Simulation summary

Calculations on Ca3ZnO4 (P-6m2) with HSE06@PBE yield a calculated band gap Eg of 3.57 eV.

Calculations on GeSe (P6_3mc) with SCAN yield a calculated band gap Eg of 0.88 eV. In experiments on GeSe (orthorhombic), the band gap is 1.2 eV (approximate value).

Calculations on PdPt5Ge3 (Amm2) (+5.4% shear strain between [100] and [001]) with GGA-PBEsol yield an electronic density of states near the Fermi level (within about 0.2 eV) of 0.214 states/eV per atom, an E_strain of 10.54 meV/atom and a shear component of the stress tensor of 4.073 GPa.

Calculations on Li4AgCl5 (R-3m) with GGA-PBE yield an electron effective mass of 0.72 mₑ.

Calculations on Sn5C3 (P-43m) with DFT-LDA yield a volume per atom of 19.1 A^3/atom.

Calculations on hcp Ta (P6_3/mmc) with EAM (force field) (remark: doubtful: it relaxed to a cell whose proportions differ from the given one's by over 8%) yield a volume per atom of 17.7 A^3/atom. In experiments on Ta (P-421m), the volume is 18.44 Å³/atom (295 K, diffraction).

With GW (G0W0 from PBE), we obtain for CuAu-ordered InGaP2 (P-4m2) a calculated band gap Eg of 1.63 eV. Measurements on Ga0.5In0.5P (alloy, F-43m) find a band gap of 1.9 eV (298 K, direct, random alloy (disordered Ga/In)).

Calculations on TiCo (Pm-3m) ((001)-plane biaxial strain: +0.75%) with r2SCAN meta-GGA (remark: without LO-TO splitting) yield a highest phonon wavenumber at q = 0 (without LO–TO splitting) of 241 1/cm.

With vdW-DF-C09, we obtain for CuO (P6_3mc) (remark: without LO-TO splitting) a highest phonon wavenumber at q = 0 (without LO–TO splitting) of 517 1/cm. Measurements on CuO (monoclinic tenorite, C2/c) find a highest zone-centre phonon of 633.5 cm⁻¹ (powder, in situ Raman).

Calculations on AlTaO4 (R-3m) with CHGNet 0.3.0 (machine-learned potential) yield a volume per atom of 9.6 A^3/atom. In experiments on AlTaO4 (C2/m), the volume is 11.73 Å³/atom (diffraction).

With GGA-PBEsol, we obtain for Sr2AlBiO6 (Fm-3m) (on the lattice of Sr2FeBiO6) a mean nearest-neighbour distance of 2.148 Å and an average nearest-neighbor distance at the 6-coordinate Al site of 1.947 Å.

Calculations on LaSi (Cmcm) (on the lattice of YbSi) with optB88-vdW yield an electronic density of states near the Fermi level (within about 0.2 eV) of 0.765 states/eV per atom and a Fermi-surface average of vF of 3.553 10⁵ m/s.

With GW (G0W0 from PBEsol), we obtain for ZrSiC2 (R3m) ((0001)-plane biaxial strain: +4.5%) a calculated minimum direct band gap of 1.652 eV.

Calculations on ZnMnSeTe (R-3m) (spins antiparallel between neighbouring (10-10) planes) with GGA-PBEsol yield a calculated band gap Eg of 0.00 eV.

With PBE+D3(BJ), we obtain for WMoTe4 (Pmn2_1) ((001)-plane biaxial strain: +0.5%) a unit cell dimension a of 3.502 Å, a b of 6.327 Å, a c of 13.31 Å, a volumetric mass density of 8.898 g/cm3, a mean nearest-neighbour distance of 2.738 Å and a distance from molybdenum to the closest atom in its first coordination shell of 2.714 Å.

With GGA-PBEsol, we obtain for a sheet of CaCl2 (uniaxially strained in-plane by -3%, normal to a shortest lattice vector) (remark: doubtful) an orientationally averaged effective hole mass (harmonic average) of 3.161 mₑ.

With r2SCAN meta-GGA, we obtain for cubic TiC (at 6 GPa) (remark: without LO-TO splitting) a highest phonon wavenumber at q = 0 (without LO–TO splitting) of 532 1/cm.

Calculations on In5GaBi6 (P-4m2) ((100)-plane biaxial strain: -0.75%) with GGA-PBEsol (remark: doubtful) yield an electronic density of states near the Fermi level (within about 0.4 eV) of 0.277 states/eV per atom and an E_strain of 0.846 meV/atom.

With LAK, we obtain for LiCSe2 (P2_1/c) an orientationally averaged effective hole mass (harmonic average) of 0.902 mₑ.

With GGA-PBE, we obtain for LiVF5 (C2/c) (spins ferromagnetic) a net magnetic moment μ of 0.14 μB per atom.

With TASK, we obtain for Ga4PAs3 (P3m1) (at 6 GPa) an electron effective mass of 0.19 mₑ. When GaP0.25As0.75 (alloy, F-43m) is measured, the electron mass is 0.15 m_e (5.7e+18 carriers per cm³, 300 K, n-type, reflectivity and Faraday rotation).

With GGA-PBE, we obtain for MgGeN2 (P3m1) (applied [1-100]–[0001] shear of +2.25%) (remark: without LO-TO splitting) a highest phonon wavenumber at q = 0 (without LO–TO splitting) of 794 1/cm.

With PBE+D3(BJ), we obtain for TaS2 (R-3m) a ρ0λ along c of 90.44 10⁻¹⁶ Ω m² and an energy relative to the 2H phase of 29.19 meV/atom.

Calculations on Mn2Rh3Ga2As (Pbam) with GGA-PBE yield a volume per atom of 14.1 A^3/atom.